Formula & Symmetry & Case & observed & Functional & Remark & Result \\
\hline
PbCd3S2Se2 & R3m & - & - & BLYP & doubtful: it includes the strain energy of another functional's geometry & E$_{f}$ -0.59 eV/atom \\
Zr4Ni5Au3Sn4 & P-43m & - & - & r2SCAN & - & E$_{f}$ -0.38 eV/atom \\
Zn$_{2}$V$_{2}$Se$_{3}$S$_{3}$ & Pm, No. 6 & - & - & LAK & - & net spin moment 0.21 Bohr magnetons per atom \\
In4C3 & R-3m & +1.5% uniaxial strain along [11-20] & - & r2SCAN & - & calculated bandgap energy 0.00 eV \\
Ti$_{3}$HfC$_{4}$ & Cmmm, No. 65 & -1% (001) biaxial strain & - & r2SCAN & - & longest C–neighbour distance in the first coordination sphere 2.241 Å; lattice strain perpendicular to the (001) planes 0.528 % \\
PbTiO3 & Amm2 & - & PbTiO3 (P4mm): volume 12.62 Å³/atom (298 K, diffraction) & WC & - & mean atomic volume 12.4 Å³/atom \\
Rb$_{3}$ClBr$_{2}$ & P-3m1, No. 164 & lattice parameters set to Cs$_{3}$ClBr$_{2}$ values & - & r2SCAN & - & polycrystalline shear modulus in the Voigt-Reuss-Hill approximation 5.02 GPa; Hill-averaged Young's modulus 11.60 GPa; C11 12.19 GPa; C12 2.36 GPa; C13 2.31 GPa \\
C$_{4}$H$_{6}$I$_{2}$N$_{2}$Zn & Cmcm, No. 63 & at 2 gigapascals & - & LDA & doubtful & hole eff. mass (directional harmonic avg.) 0.822 m_e \\
Sn$_{2}$Hg$_{2}$SeTe$_{3}$ & P3m1, No. 156 & - & - & rev-vdW-DF2 & - & mean atomic volume 37.4 Å³/atom \\
Ti$_{4}$W$_{5}$ & P-3m1, No. 164 & -2% (10-10) biaxial strain & - & r2SCAN & - & lattice parameter c 7.905 Å; crystal density 13.06 g/cm3; average distance from each atom to its closest neighbor 2.570 Å; smallest first-neighbour distance of titanium 2.558 Å; longest Ti–neighbour distance in the first coordination sphere 3.220 Å; lattice strain perpendicular to the (10-10) planes 2.020 % \\
Kr & P63/mmc & at 1 GPa & Kr (solid, Fm-3m) at ambient pressure: electron mass 0.5 m_e (from Wannier series of methyl iodide impurity, impurity absorption spectra) & TASK & - & electron effective mass m* 0.47 m_e \\
BaYLiS3 & P21/m & - & - & LAK & doubtful: it includes the strain energy of another functional's geometry & E$_{f}$ -2.26 eV/atom \\
L12 PuAl$_{3}$ & - & under biaxial strain of +4.5% in the (001) plane, other dimensions fixed & - & vdW-DF-cx+SOC & - & net spin moment 0.00 Bohr magnetons per atom \\
Ti$_{3}$SiGe & Cmcm, No. 63 & - & - & r2SCAN & - & incompressibility 107 GPa \\
Mg$_{2}$Cu & Fm-3m, No. 225 & - & Mg2Cu (Fddd): volume 18.22 Å³/atom (diffraction) & EAM (force field) & - & mean atomic volume 22.5 Å³/atom \\
V3Co & Pm-3n & -2% biaxial strain in the (110) plane & - & PET-OMat-S (machine-learned potential) & - & mean atomic volume 12.3 Å³/atom \\